At the HSE level, zinc-blende MgO shows a calculated band-gap energy of 5.26 eV. Experiment gives MgO (Fm-3m) a band gap of 7.8 eV.

At the HSE level, NbTi3Si4 [Pm, monoclinic] shows a calculated band-gap energy of 0.00 eV.

According to optB88-vdW, SrPbCl4 [P4/mmm, tetragonal] (constrained to the BaPbCl4 lattice) has a calculated band-gap energy of 3.36 eV.

According to rVV10, BiSBr [P21/m] (+1.6% biaxial strain in the (100) plane) has a calculated band-gap energy of 1.13 eV. Measurements on unstrained BiSBr (SbSI type, Pnma) find a band gap of 1.88 eV.

At the DFT-LDA level, Ga2NP [Cm, monoclinic] shows a calculated band-gap energy of 0.00 eV.

At the r²SCAN level, Ba2MgB2S6 [C2/m, monoclinic] shows a calculated band-gap energy of 2.16 eV.

At the rVV10 level, Pb2CdO2ICl [Cm] shows a calculated band-gap energy of 2.05 eV.

At the r2SCANh level, Mg3Ga2O6 [R3m, rhombohedral] (-2.4% (0001) biaxial strain) shows a calculated band-gap energy of 4.46 eV.

According to WC, Ta3W [Pm-3n, cubic] has a calculated band-gap energy of 0.00 eV.

At the MN12-SX level, Sc2C3N6 [C2/m, monoclinic] shows a calculated band-gap energy of 2.81 eV.

According to HSE, CrRh2Sn [I4/mmm, tetragonal] has a calculated band-gap energy of 0.00 eV.

At the HSE level, TiZrMo2Si2 [I4mm, tetragonal] shows a calculated band-gap energy of 0.00 eV.